We ran DFT-r2SCAN on C15 ZrZn2 (Fd-3m) (remark: doubtful) and found that its density of states within about 0.4 eV of the Fermi energy is 0.921 states/eV per atom. When a neutral Cd vacancy (3-fold site) in RbCd4As3 (R-3m) (32-atom cell) is calculated with DFT-PBE, the density of states within about 0.4 eV of the Fermi energy is 0.234 states/eV per atom. When a neutral Hf vacancy in a sheet of HfTe3 (32-atom cell) is calculated with DFT-PBEsol, the work function is 4.93 eV. When Au4Zn3Cd (R-3m) is calculated with DFT-PBEsol, the V/N is 16.3 Å³ per atom. We ran PBE+D4 on the (100) surface plane of monoclinic gallia (11.9 Å film) and found that its electron affinity is 4.77 eV. When it is measured, the electron affinity is 4 eV (single crystal, (100) face, photoemission spectroscopy). When a neutral Zn interstitial in tetragonal ordered Zn2Ge0.5Si0.5O4 (I-4, tetragonal) (28-atom cell, from the pure elements) is calculated with LAK (remark: doubtful: it includes the strain energy of another functional's geometry), the formation energy is 4.11 eV. When Ga substituting for Si (next to 2 Co, 2 Ni and 6 Si) in tetragonal CoNiSi4 (P4/nmm, tetragonal) (1 in 32) is calculated with DFT-PBEsol, the lattice parameter along the a axis is 3.778 Å, the cell parameter along the c axis is 10.69 Å, the doped-site bond distance d_avg, averaged over the 10 nearest neighbours is 2.555 Å and the relative variation of the volume per atom is 0.465 %. We ran optB86b-vdW on the (11-20) surface plane of delta′-niobium mononitride (8.9 Å film) and found that its work function is 4.12 eV. Experiment gives NbN (phase not stated) a work function of 3.92 eV. We ran DFT-PBEsol on the (11-20) surface plane of hexagonal BaTl2 (P63/mmc, hexagonal) (5.2 Å film) and found that its average nearest-neighbor distance is 3.207 Å, its extent of the slab's atomic coordinates along the surface normal is 2.774 Å and its minimum atomic pair distance r_min is 2.968 Å. When trigonal YSc2N3 (P-3m1, trigonal) is calculated with PET-OMat-S (machine-learned potential), the G_Hill is 133.4 GPa, the Hill-averaged Young's modulus is 319.7 GPa, the second-order elastic constant C11 is 353.9 GPa, the second-order elastic constant C12 is 92.87 GPa, the second-order elastic constant C13 is 80.81 GPa and the second-order elastic constant C33 is 371.7 GPa. We ran DFT-PBEsol on NbTi (Cmmm) and found that its V/N is 16.9 Å³ per atom. When P substituting for B in AlB2-type vanadium diboride (1 in 16) is calculated with DFT-r2SCAN, the density of states within about 0.4 eV of the Fermi energy is 0.430 states/eV per atom. When the (11-20) surface of CdZnS2 (R3m) (9.8 Å film) is calculated with DFT-PBEsol, the average nearest-neighbor distance is 2.360 Å, the extent of the slab's atomic coordinates along the surface normal is 8.673 Å and the minimum atomic pair distance r_min is 2.237 Å. We ran revPBE on a film with its surfaces parallel to the (001) planes of AlN (aluminium nitride) (about 8 Å thick, with Ga for the outermost Al) and found that its E_vac − E_VBM is 4.02 eV. We ran DFT-r2SCAN on Zn substituting for Au in cubic LuAu2In (Fm-3m, cubic) (1 in 16) and found that its density of states within about 0.4 eV of the Fermi energy is 0.321 states/eV per atom. When orthorhombic K2SnTe3 (Cmce, orthorhombic) is calculated with AM05 (remark: doubtful: it includes the strain energy of another functional's geometry), the enthalpy of formation is -0.72 eV/atom. We ran DFT (LDA) on a sheet of 3R-MoSSe (R3m) (4 layers) (remark: doubtful) and found that its work function is 5.94 eV. When a film with its surfaces parallel to the (100) planes of MnP (manganese monophosphide) (about 10 Å thick, with As for the outermost P) is calculated with DFT-r2SCAN (remark: doubtful), the work function is 4.81 eV. We ran DFT-r2SCAN on Ni substituting for Zn (14-fold site) in rhombohedral Y2Zn17 (R-3m, rhombohedral) (2.94% Ni) and found that its lattice parameter along the a axis is 8.828 Å, its cell parameter along the c axis is 12.97 Å, its doped-site bond distance d_avg, averaged over the 14 nearest neighbours is 2.775 Å and its relative variation of the volume per atom is -0.718 %. When the (100) surface of CaGa (Cmcm) (5.9 Å film) is calculated with DFT-PBEsol, the density of states within about 0.2 eV of the Fermi energy is 0.427 states/eV per atom. We ran DFT-r2SCAN on the (010) surface plane of monoclinic ordered PbS0.25Se0.25Te0.5 (C2/m, monoclinic) (8.8 Å film) and found that its electron affinity is 3.62 eV. We ran DFT-PBEsol on monoclinic SnGe2N4 (P21/m, monoclinic) and found that its V/N is 13.7 Å³ per atom. We ran HSE06@PBE on the (110) surface plane of zinc-blende gallium(III) arsenide (F-43m, cubic) (14.2 Å film) and found that its E_vac − E_VBM is 5.26 eV. In the lab, it shows an ionisation energy of 5.56 eV ((110) face). We ran DFT (LDA) on a neutral Zn-on-Mg antisite defect in tetragonal ordered Mg0.5Zn0.5Ag3 (P4/mmm, tetragonal) (32-atom cell, from the pure elements) (remark: doubtful: it includes the strain energy of another functional's geometry) and found that its formation energy is 0.83 eV.